Computed values

| compound | symmetry | case | method | remark | result | experimental value |
|---|---|---|---|---|---|---|
| body-centered cubic Nb | - | (110) surface, film 13.9 angstroms in thickness | MEAM (force field) | - | surface formation energy 2.27 J/m² | Nb (Im-3m): mean surface energy 2.1 J/m² (high temperature, printed temperature unit doubtful) |
| InGaAlP3 | P3m1 | neutral Al interstitial, 24-atom cell, from the pure elements | PET-OMat-S (machine-learned potential) | - | E_form 2.31 eV | - |
| InGa5PAs5 | P3m1 | S substituting for As (site 4 of 5), 1 in 15 | GGA-PBEsol | - | computed energy of the lowest unoccupied state relative to the highest occupied state 0.000 eV | - |
| AlAs6Ga5 | P1 | point defect Al_Ga^{0} (site 3 of 5), 24-atom cell, chemical potentials of the pure elements | GGA-PBE | doubtful: it includes the strain energy of another functional's geometry | E_form -0.28 eV | - |
| CaSb2Zn2 | - | (10-11) slab, thickness ~14 Å, Mg replacing the outermost Zn atoms | GGA-PBE | - | E_vac − E_VBM 3.49 eV | - |
| FeSi-type AuBe | - | point defect B_i^{0}, supercell size: 32 atoms | GGA-PBEsol | - | density of states within about 0.4 eV of the Fermi energy 0.147 states/eV per atom | - |
| rock-salt TiN | Fm-3m | - | PW91 | - | density of states within about 0.2 eV of the Fermi energy 0.428 states/eV per atom; mean magnitude of the group velocity on the Fermi surface 6.968 10⁵ m/s | - |
| α-GeSe | - | 2D sheet, 2L | HSE06@PBE | - | computed VBM–CBM gap 1.50 eV | GeSe (Pnma): band gap 1.26 eV (nanostructure, 4 layers, diffuse reflectance) |